| compound | symmetry | case | theory | remark | calculated energy band gap [eV] | measured |
|---|---|---|---|---|---|---|
| ordered AlP$_{0.5}$As$_{0.5}$ | P$\bar{4}$m2, no. 115 | lattice parameters set to Ga$_2$PAs values | PBE0@PBE | - | 2.75 | - |
| CaPt$_2$Au$_4$ | I4/mmm, no. 139 | uniaxially strained by +1.2% along [110] | HSE06 | - | 0.00 | - |
| C$_{28}$H$_{12}$F$_4$N$_4$O$_2$S$_2$ | P$\bar{1}$, no. 2 | under an applied pressure of 4 GPa | PBEsol+D3 | - | 0.30 | - |
| Nb$_4$Al | Fmmm, no. 69 | uniaxially strained by +0.75% along [001] | PBEsol | - | 0.00 | - |
| TaCoS$_2$ | P2$_1$/c, no. 14 | under an applied pressure of 6 GPa | HSE06+D3(BJ) | - | 0.00 | - |
| SrCu$_2$SiS$_4$ | P$\bar{4}$2$_1$m, no. 113 | - | HSE06 | - | 0.00 | SrCu2SiS4 (P3121): band gap = 3.04 eV (powder, 295 K, diffuse reflectance) |
| RuCo$_2$NiAl$_4$ | P4/mmm, no. 123 | (100) in-plane biaxial strain of +2.4% | HSE03 | - | 0.00 | - |
| Yb3InC | Pm-3m | - | LDA | - | 0.00 | - |
| B$_3$P$_2$As | P3m1, no. 156 | - | GW (G0W0 from r2SCAN) | - | 1.87 | - |
| Ba$_2$CaS$_3$ | P$\bar{3}$m1, no. 164 | - | GLLB-SC | - | 4.33 | - |
| K2NiF4-type Sr$_2$TiO$_4$ | - | uniaxially strained by +4.5% along [110] | PBEsol+U | - | 2.16 | unstrained Sr2TiO4 (I4/mmm): band gap = 3.52 eV (powder, 295 K, diffuse reflectance) |
| Mn3GeN2 | P63/mmc | - | PBEsol+DMFT | - | 0.00 | - |
| alpha-NaHg | - | - | WC | - | 0.00 | - |
| TiV3Rh12 | Im-3m | - | r2SCAN | - | 0.00 | - |
| C$_6$H$_4$ClNO$_2$ | P$\bar{1}$, no. 2 | under an applied pressure of 4.5 GPa | LDA | - | 2.89 | - |
| V2WO8 | Cmm2 | +1% biaxial strain in the (001) plane | PBEsol | doubtful: two programs disagree under PBEsol | 0.75 | - |
| Mg$_2$CdBr$_6$ | C2/m, no. 12 | - | LDA | - | 3.18 | - |
| BaAl$_2$NbO$_6$ | I$\bar{4}$2m, no. 121 | under an applied pressure of 6 GPa | revTPSS | - | 0.00 | - |
| B$_6$N$_5$Sb | Cm, no. 8 | - | r2SCAN | - | 0.00 | - |
| PuRhIn | P$\bar{6}$2m, no. 189 | - | HSE06 | not the ground state | 0.00 | - |
| Na$_6$Si$_2$O$_7$ | P2/c, no. 13 | lattice parameters set to Ag$_6$Si$_2$O$_7$ values | GW (G0W0 from r2SCAN) | - | 5.94 | - |
| Au4AgBi | C2/m | - | PBEsol | - | 0.00 | - |
| ordered Sn$_{2.5}$Si$_{0.5}$Pb$_2$ | Cm, no. 8 | - | TPSS | - | 0.00 | - |
| Ge3Se2Te | P2/m | - | PBEsol | - | 0.00 | - |